Task: estimate the DFT-HSE06 result for GaGePN4 (space group R3).
Answer: cell volume per atom 11.4 Å³ per atom

Task: estimate the DFT-r2SCAN result for a (211) slab of NiCu3 (space group #221) (NSP calculation).
Answer: specific surface energy 2.02 J/m²

Q: What does RPBE give for a (10-11) slab of Ac2Pd6Si (space group #166) (remark: on (10−11), C next to Pd, O to Ac and Pd)?
A: The activation barrier E_a for dissociating gaseous CO2 on the surface, calculated with the RPBE functional is 0.65 eV, the RPBE energy barrier for CO2 dissociation from the molecularly adsorbed state is 1.13 eV, the RPBE transition-state energy for CO2 dissociation is 0.65 eV and the RPBE energy of CO2 fragments coadsorbed on neighboring sites is 0.19 eV.

Task: estimate the r2SCAN+rVV10 result for cubic scandium oxide.
Answer: ΔH_f -3.91 eV atom⁻¹
Experimentally, Sc2O3 (Ia-3) has a formation enthalpy of -1910.6 kJ/mol.

Q: What does a learned potential, in random cells that it relaxed and DFT didn't give for SrMnGe (space group #129) (pair: Ge Mn)?
A: The MLIP ordering energy (MLIP-relaxed cells, no DFT relaxation) is 285 meV per atom.

Q: What does r2SCAN+U give for a neutral O vacancy defect in tricalcium tungstate (space group #146) (O-rich limit)?
A: The defect formation enthalpy ΔH_f is 5.98 eV.

Task: estimate the r2SCAN+rVV10 result for SnGeSi8 (space group #82).
Answer: crystallographic density D_x 3.22 g/cm3, energy above the lowest-energy combination of other phases 41 meV per atom and atomisation energy per atom 4.56 eV atom⁻¹

Task: estimate the r2SCAN+U result for BaNi3O7 (space group #148).
Answer: crystallographic density D_x 4.95 g/cm3 and energy above the lowest-energy combination of other phases 112 meV per atom

Task: estimate the DFT-r2SCAN result for a (0001) slab of NiV3O6 (space group #146).
Answer: specific surface energy 1.30 J/m²

Q: What does r2SCAN+rVV10 give for the (112) surface of Cd14SnTe16 (space group I-42m)?
A: The specific surface energy is 0.38 J/m².

Q: What does DFT-r2SCAN give for the (111) surface of GaN (space group Pm-3n)?
A: The specific surface energy is 1.34 J/m².

Task: estimate the r2SCAN+rVV10 result for K3TbBr6 (space group #14) (remark: 4f moments left out).
Answer: magnetic moment 0.00 μB/atom

Task: estimate the DFT-r2SCAN result for a (001) slab of MgCoSi (space group #129) (NSP calculation).
Answer: specific surface energy 0.95 J/m²

Q: What does DFT-HSE06 give for LiSr4B3N6 (space group #229)?
A: The ΔH_f is -1.12 eV atom⁻¹.

Q: What does DFT-r2SCAN give for P3N3F6 (space group #62)?
A: The cell volume per atom is 15.0 Å³ per atom.
Experiment gives it a volume of 15.39 Å³/atom (diffraction).

Task: estimate the DFT-HSE06 result for Ho3Pa3Hf2O16 (space group #229).
Answer: cell volume per atom 12.2 Å³ per atom

Q: What does DFT-r2SCAN give for the (100) surface of TlLaCu6Al8O24 (space group Pm-3) (remark: may be polar)?
A: The specific surface energy is 1.69 J/m².

Q: What does HSE06+D3 give for Bi2O(SeO3)(SeO4) (space group #14)?
A: The calculated lowest direct bandgap is 4.32 eV, the calculated band gap including spin-orbit coupling is 3.49 eV, the crystallographic density D_x is 6.86 g/cm3 and the energy above the lowest-energy combination of other phases is 65 meV per atom.

Q: What does DFT-r2SCAN give for a (11-21) slab of CrSi2-type tantalum digermanide?
A: The specific surface energy is 1.47 J/m².

Task: estimate the HSEsol result for RaCd18Zn17Se36 (space group #115).
Answer: magnetic moment 0.00 μB/atom

Q: What does DFT-r2SCAN give for MgPd5Ag2 (space group P2/m)?
A: The ΔH_f is -0.26 eV atom⁻¹.

Q: What does DFT-r2SCAN give for ScZrInB3 (space group #164)?
A: The magnetic moment is 0.00 μB/atom.

Task: estimate the DFT-r2SCAN result for Cu3MgCdIn3Si4S16 (space group #81).
Answer: cell volume per atom 22.4 Å³ per atom

Task: estimate the DFT-r2SCAN result for Sn7Ge15IrO44(AsO4) (space group #1).
Answer: crystallographic density D_x 5.19 g/cm3, energy above the lowest-energy combination of other phases 92 meV per atom and atomisation energy per atom 4.84 eV atom⁻¹